{"compound": "MnFeCo3Ni3", "space_group": "P-4m2", "method": "DFT (LDA)", "net moment [μB/atom]": 1.35}
{"compound": "CaLi2O4Sn", "space_group": "P-3m1", "method": "DFT (r2SCAN)", "remark": "doubtful", "density of states within about 0.2 eV of the Fermi level [states/eV per atom]": 0.140}
{"compound": "Pb2ScTaO6", "space_group": "Amm2", "method": "SevenNet-l3i5+D3(BJ) (machine-learned potential)", "remark": "without LO-TO splitting", "top optical phonon [cm-1]": 728, "measured": "Pb2ScTaO6 (Fm-3m): highest zone-centre phonon = 830 cm⁻¹ (Raman scattering)"}
{"compound": "bismoclite (BiClO)", "system": "+2% uniaxial strain parallel to [001]", "method": "MACE-MPA-0+D3(BJ) (machine-learned potential)", "volume [Å³/atom]": 18.8, "measured": "unstrained BiClO (P4/nmm): volume = 18.59 Å³/atom (diffraction)"}